{"formula": "VPtSi", "case": "slab cut parallel to the (110) plane, film thickness ~8 Å, plane indexed on the ordered lattice, Nb replacing the outermost Si atoms", "xc": "vdW-DF-C09", "work function Φ [eV]": 3.99}
{"formula": "Mg2ZnAl2Si3N8", "sg": "Pm", "xc": "SevenNet-l3i5 (machine-learned potential)", "cell volume per atom [Å³/atom]": 10.8}
{"formula": "ordered Ga₀.₅Al₀.₅N", "sg": "Pmn2₁, No. 31", "case": "(100) surface plane, 9.5 Å thick film", "xc": "HSE06@PBE", "CBM depth below vacuum [eV]": 3.19}
{"formula": "Li3LaCSe", "sg": "P3m1", "case": "(11-20) surface, 10.1 Å film", "xc": "r²SCAN", "CBM depth below vacuum [eV]": 1.69}
{"formula": "MnZn", "sg": "Pm-3m, No. 221", "case": "(110) surface plane, 8.3 Å thick film", "xc": "GGA-PBE", "work function Φ [eV]": 4.65}
{"formula": "Rb₂CrF₆", "sg": "Fm-3m, No. 225", "xc": "LAK", "remark": "doubtful", "electronic DOS in a window of about ±0.4 eV centered on the Fermi energy [states/eV per atom]": 0.424, "spin polarisation in the vicinity of the Fermi level [%]": 100}
{"formula": "Y₃HoN₄", "sg": "Pm-3m, No. 221", "xc": "PET-OMat-S (machine-learned potential)", "cell volume per atom [Å³/atom]": 14.7}
{"formula": "ordered ZrSi₀.₅Ge₀.₅", "sg": "Pmn2₁, No. 31", "xc": "PET-MAD-S 1.6 (machine-learned potential)", "remark": "without LO-TO splitting", "highest-frequency Γ mode without LO–TO splitting [cm^-1]": 329}
{"formula": "alpha-RbC₂N₃", "xc": "GGA-PBEsol", "lattice parameter a [angstrom]": 8.557, "length of lattice vector b [angstrom]": 6.538, "cell length c [angstrom]": 7.663, "measured": "a = 8.561, b = 6.617, c = 7.651 Å (powder X-ray diffraction, on the paper's own axes)"}
{"formula": "K2Ag2SiGeO6", "sg": "C2", "xc": "PBE+D3(BJ)", "remark": "doubtful: it includes the strain energy of another functional's geometry", "excess enthalpy over a mechanical mixture of C2/c KAgSiO₃ and C2/c KAgGeO₃ [meV/atom]": 3.528}
{"formula": "NiCu", "sg": "Pm-3m, No. 221", "case": "(110) surface plane, 9.8 Å thick film", "xc": "GGA-PBEsol", "work function Φ [eV]": 5.07}
{"formula": "antifluorite Na₂O", "case": "(111) surface plane, 12.8 Å thick film", "xc": "WC", "remark": "doubtful: it includes the strain energy of another functional's geometry", "surface energy γ [J/m^2]": 0.36}
{"formula": "Cd₂HgZn₃Te₆", "sg": "P3m1, No. 156", "case": "V_Cd× defect (site 2 of 2), relative to the pure elements, supercell of 36 atoms", "xc": "DFT-LDA", "remark": "doubtful: it includes the strain energy of another functional's geometry", "defect formation energy [eV]": 2.01}
{"formula": "ordered Ge₀.₅Si₂.₅N₄", "sg": "Pm, No. 6", "case": "V_Si× defect (site 4 of 5), 28-atom host supercell", "xc": "RPBE+D3", "net spin magnetization integrated over the cell [Bohr magnetons]": 4, "maximum site-projected spin moment [Bohr magnetons]": 0.634}
{"formula": "In₅Ga₃Al₂Sb₁₀", "sg": "Pm, No. 6", "xc": "r²SCAN", "ΔE_f [eV per atom]": -0.22}
{"formula": "TiCoBi", "sg": "F-43m", "case": "(110) surface, 4.2 Å film", "xc": "DFT-LDA", "remark": "doubtful: it includes the strain energy of another functional's geometry", "surface energy γ [J/m^2]": 1.59}
{"formula": "Ga₂NP", "sg": "Pmn2₁, No. 31", "case": "(100) surface plane, 7.0 Å thick film", "xc": "r²SCAN", "remark": "doubtful: it includes the strain energy of another functional's geometry", "surface energy γ [J/m^2]": 0.59}
{"formula": "MgCdSe2", "sg": "P3m1", "case": "(11-20) surface, 8.6 Å film", "xc": "GGA-PBE", "ionization potential (IP) [eV]": 6.07}
{"formula": "Mo2S3Se", "sg": "P21/m", "xc": "r2SCAN+D3(BJ)", "lattice parameter a [angstrom]": 5.541, "length of lattice vector b [angstrom]": 3.201, "cell length c [angstrom]": 12.55}
{"formula": "PbGe₃", "sg": "P-4m2, No. 115", "case": "V_Pb× defect, 32-atom host supercell", "xc": "GGA-PBE", "mean radial displacement of the defect's first coordination shell (positive outward) [angstrom]": -0.522, "largest atomic shift in the host crystal [angstrom]": 0.668}
{"formula": "Si3Ge2C3", "sg": "Fmm2", "case": "(110) surface, 11.9 Å film", "xc": "GGA-PBE", "remark": "doubtful: it includes the strain energy of another functional's geometry", "surface energy γ [J/m^2]": 1.53}
{"formula": "SnGe₂SiO₈", "sg": "Cmm2, No. 35", "xc": "r²SCAN", "shear modulus (VRH average) [GPa]": 144.1, "Young's modulus E in the Hill approximation [GPa]": 363.2}
{"formula": "ordered Sn₀.₅Ge₀.₅Se", "sg": "Pmn2₁, No. 31", "xc": "DFT-LDA", "shear modulus (VRH average) [GPa]": 23.31, "Young's modulus E in the Hill approximation [GPa]": 58.33, "polycrystalline Poisson's ratio ν (Hill average)": 0.251}
{"formula": "InAlAsSb", "sg": "R3m, No. 160", "xc": "r²SCAN", "electronic DOS in a window of about ±0.4 eV centered on the Fermi energy [states/eV per atom]": 0.408}
{"formula": "Fe3Al", "sg": "Fm-3m", "case": "(110) surface, 8.1 Å film", "xc": "r²SCAN", "net magnetization [μ_B/atom]": 1.95}
{"formula": "Zr2CN", "sg": "R-3m", "case": "(10-10) surface, 5.6 Å film", "xc": "r²SCAN", "remark": "doubtful: it includes the strain energy of another functional's geometry", "surface energy γ [J/m^2]": 3.38}
{"formula": "RuNiGe2", "sg": "P4/mmm", "xc": "GGA-PBEsol", "Debye temperature from elastic constants [K]": 313.2}
{"formula": "rock-salt NbC", "sg": "Fm-3m, No. 225", "case": "V_C× defect, 32-atom host supercell", "xc": "SCAN", "electronic DOS in a window of about ±0.4 eV centered on the Fermi energy [states/eV per atom]": 0.367}
{"formula": "MgCd₂Te₃", "sg": "Cm, No. 8", "xc": "PET-OMat-S (machine-learned potential)", "cell volume per atom [Å³/atom]": 35.7}
{"formula": "β-tin-type InSb", "sg": "I-4m2, No. 119", "case": "(100) surface plane, 11.6 Å thick film", "xc": "GGA-PBEsol", "surface energy γ [J/m^2]": 0.36}
{"formula": "Al2AsSb", "sg": "R3m", "case": "(11-20) surface, 18.7 Å film", "xc": "DFT-LDA", "average nearest-neighbour interatomic distance [angstrom]": 2.485, "distance between the top and bottom atomic planes of the slab [angstrom]": 17.54, "minimum distance between any two atoms [angstrom]": 2.409}
{"formula": "InGaBAs₃", "sg": "P3m1, No. 156", "case": "(11-20) surface plane, 7.8 Å thick film", "xc": "GGA-PBEsol", "CBM depth below vacuum [eV]": 4.27}